DFT results

Calculations on the tungsten gallium germanide W4GaGe (space group P4/mmm) with HSE06 yield a calculated bandgap of 0.00 eV.
Calculations on ZrS2 (space group Fd-3m) with r²SCANh yield a calculated bandgap of 1.30 eV. When ZrS2 (phase not stated) is measured, the band gap is 1.68 eV (indirect).
With DD-r²SCANH, we obtain for the cesium calcium iodide Cs2CaI4 (space group I4/mmm) (+0.8% (001) biaxial strain) a calculated bandgap of 6.27 eV.
With HSE06, we obtain for In4Al3P6As (space group Cm) (lattice parameters set to In4Al3P6Sb values) a calculated bandgap of 2.00 eV.
Calculations on InB3Sb4 (space group R3m) (at p = 10 GPa) with HSE12 yield a calculated bandgap of 0.00 eV.
With optB88-vdW, we obtain for the yttrium hafnium niobium silicide Y2HfNbSi2 (space group P-4m2) a calculated bandgap of 0.00 eV.
Calculations on VZrS3Se (space group Cm) with r²SCAN+D3(BJ)-ATM yield a calculated bandgap of 0.00 eV.
Calculations on AgHfPO5 (space group C2/c) with HSE06 yield a calculated bandgap of 4.68 eV.
With HSE12, we obtain for Fr2RbBiH5F (space group I4mm) a calculated bandgap of 3.22 eV.
Calculations on the sodium copper silver chloride Na2CuAg3Cl6 (space group C2) (-2.4% (100) biaxial strain) with ωB97X yield a calculated bandgap of 7.45 eV.
With vdW-DF3-opt2, we obtain for intermetallic Mg3Y6Cu2Ni (space group Cmmm) (+1% (010) biaxial strain) a calculated bandgap of 0.00 eV.
Calculations on intermetallic SrAg5 (space group P6/mmm) (lattice parameters set to SrMg5 values) with HISS yield a calculated bandgap of 0.00 eV.
Calculations on CuAlSTe (space group I212121) with TPSSh yield a calculated bandgap of 1.53 eV.
Calculations on intermetallic CaTaIr (space group P4/nmm) with HSE06 yield a calculated bandgap of 0.00 eV.
With HSE06, we obtain for the aluminum indium selenide AlInSe2 (space group Cm) a calculated bandgap of 0.15 eV.
With HSEsol, we obtain for rhombohedral perovskite KNbO3 a calculated bandgap of 3.61 eV.
With DD-RSH-CAM, we obtain for RaAl2H6 (space group R3m) a calculated bandgap of 3.78 eV.
With revTPSS, we obtain for Ti3Pt2Au (space group P4/mmm) a calculated bandgap of 0.00 eV.
With LDA, we obtain for alpha-GeTe (+3% uniaxial deformation along [11-20], cell otherwise fixed) a calculated bandgap of 0.38 eV. Experimentally, unstrained GeTe (R3m) has an optical gap of 0.8 eV (crystalline, approximate absorption edge, probably Burstein-shifted above the true gap).
Calculations on Mo2CrS2Se4 (space group P3m1) (-1% (0001) biaxial strain) with HSE06 (remark: not the ground state; doubtful) yield a calculated bandgap of 0.00 eV.
With HSE06, we obtain for the iron bismuth niobium oxide Fe2BiNbO6 (space group R3) a calculated bandgap of 2.18 eV.
Calculations on the indium aluminum phosphide InAlP2 (space group P-4m2) (+3% (100) biaxial strain) with r²SCANh yield a calculated bandgap of 1.95 eV. Measurements on Al0.5In0.5P (alloy, F-43m) find a smallest direct gap of 2.61 eV (film, 6e+17 carriers per cm³, p-type cladding layer in laser structure, photoreflectance).
With SG4, we obtain for intermetallic Y6Zn3Al2Ga (space group Immm) a calculated bandgap of 0.00 eV.
With HSE06, we obtain for ScSi2TaO8 (space group I-4m2) a calculated bandgap of 5.35 eV.
With HSE06, we obtain for intermetallic Sc2RuAl (space group Fm-3m) (lattice parameters set to Sc2RuCo values) a calculated bandgap of 0.00 eV.
Calculations on Mg3AsCl3 (space group Pm-3m) with r²SCAN yield a calculated bandgap of 2.81 eV.
Calculations on CuInSSe (space group I2_12_12_1) with SCAN+rVV10 (remark: doubtful: the gap is so narrow that the bands may be crossed or inverted) yield a calculated bandgap of 0.14 eV. Experiment gives CuInSSe (I-42d) a band gap of 1.25 eV (powder, diffuse reflectance).
Calculations on KIF2 (space group P6_3/mmc) with vdW-DF3-opt1 yield a calculated bandgap of 1.41 eV.
With PBEsol0, we obtain for Cd3Hg2STe4 (space group Imm2) a calculated bandgap of 1.14 eV.
With B1WC, we obtain for Cu2ZnSnS4 (space group I-4) (-3% uniaxial strain along [001]) a calculated bandgap of 1.18 eV.
Calculations on intermetallic Y2TiIn2 (space group Immm) (lattice parameters set to Y2ScIn2 values) with HSE06 yield a calculated bandgap of 0.00 eV.
Calculations on intermetallic Mg4AuCu3 (space group P4/mmm) with HSE06 yield a calculated bandgap of 0.00 eV.